Task: estimate the WC result for CrMn2Ni [Fm-3m, No. 225] (remark: doubtful).
Answer: density of states within about 0.2 eV of the Fermi level 1.084 states/eV per atom, mean Fermi velocity 2.757 10⁵ m/s, spin polarisation near the Fermi level -17.65 % and largest spin moment on one atom 3.364 μB

Task: estimate the N12-SX result for PbSnSSe [C2/m].
Answer: calculated smallest direct gap 0.409 eV

Task: estimate the HSE06 result for BeAg2GeTe3Se [P1] (on the lattice of BeAg2SnTe3Se).
Answer: calculated smallest direct gap 1.184 eV

Task: estimate the rVV10 result for ordered TaReS3.5Se0.5 [P3m1, No. 156].
Answer: energy of formation -0.72 eV/atom

Task: estimate the TM result for HfV3CN3 [Amm2].
Answer: density of states within about 0.2 eV of the Fermi level 0.531 states/eV per atom

Task: estimate the PET-OMAD-S (machine-learned potential) result for La3SnP4 [Pm-3m, No. 221].
Answer: energy of formation -1.03 eV/atom

Q: What does GGA-PBEsol give for La2PtAu [R-3m, No. 166]?
A: The phonon-limited resistivity at 300 K is 16.9 μΩ cm.

Q: What does rSCAN give for Nb5In3 [Cmmm, No. 65]?
A: The density of states within about 0.2 eV of the Fermi level is 0.584 states/eV per atom.

Task: estimate the EAM (force field) result for AgAuNi10 [C2/m, No. 12].
Answer: transverse speed of sound in a polycrystal 2.348 km/s and elastic Debye temperature 342.3 K

Task: estimate the mBEEF result for PtNi2Ga [P4/mmm].
Answer: net moment 0.26 μB/atom

Task: estimate the vdW-DF result for RbSi [P3m1, No. 156].
Answer: density of states within about 0.2 eV of the Fermi level 0.391 states/eV per atom

Q: What does r²SCAN give for CaGaN [P4/nmm, No. 129]?
A: The phonon-limited resistivity at 300 K is 13.9 μΩ cm.

Task: estimate the PBEsol on HSE06 bands+SOC result for ordered Mg0.25Zn0.75O [Cmmm, No. 65].
Answer: electron mobility at 300 K (mean over directions) 302.6 cm²/(V s), electron mobility at 300 K (along the stress) 308.2 cm²/(V s) and electron mobility at 300 K (across the stress, on average) 299.8 cm²/(V s)

Q: What does r²SCAN give for Al4PAs2Sb [I-42m]?
A: The lattice constant a is 5.755 Å, the lattice constant c is 11.46 Å, the density is 3.592 g/cm³, the mean distance to the nearest neighbour is 2.437 Å, the shortest distance from P to its first shell of neighbours is 2.383 Å and the longest distance from P to its first shell of neighbours is 2.383 Å.

Q: What does SG4 give for CaPdAuP2 [I-4m2, No. 119]?
A: The density of states within about 0.2 eV of the Fermi level is 0.243 states/eV per atom.

Q: What does LDA (VWN) give for CsRbGeBr4 [I4mm, No. 107]?
A: The mean electron mass is 0.19 m_e.

Q: What does GGA-PBEsol give for Ti3SiN2 [P63/mmc, No. 194] (with the lattice vectors of Ti3GeN2)?
A: The phonon-limited resistivity at 300 K is 47.0 μΩ cm.

Q: What does OFR2 give for CoPt [Pmma, No. 51] (remark: not the ground state)?
A: The density of states within about 0.4 eV of the Fermi level is 1.114 states/eV per atom and the largest spin moment on one atom is 1.999 μB.
Experimentally, CoPt (P4/mmm) has an ordered moment of 1.7 μB (powder, for Co, neutron diffraction).

Task: estimate the r²SCAN result for BaYbB2O6 [R-3, No. 148].
Answer: bulk modulus 79 GPa

Q: What does HSE06 give for NaSr2AcTe2Se2 [P2/m, No. 10]?
A: The highest zone-centre vibration of the computed cell is 173.2 cm⁻¹ and the energy of mixing from NaSr2AcTe4 and NaSr2AcSe4 in the P2/m structure is 9.440 meV/atom.

Q: What does HSE06 give for LaAgTe [P4/nmm, No. 129] (+1.5% uniaxial deformation along [100])?
A: The calculated band gap is 0.00 eV.

Q: What does HSE06 give for FrCsBr2Cl2 [P-1, No. 2]?
A: The highest zone-centre vibration of the computed cell is 260.1 cm⁻¹ and the energy of mixing from FrBrCl and CsBrCl in the C2/m structure is 0.628 meV/atom.

Q: What does HSE06 give for SrZn5 [P6/mmm, No. 191] (with the lattice vectors of SrPt5)?
A: The density of states within about 0.2 eV of the Fermi level is 0.301 states/eV per atom.

Q: What does r²SCAN give for Ca3Se2Te [P-3m1, No. 164]?
A: The mean electron mass is 0.39 m_e.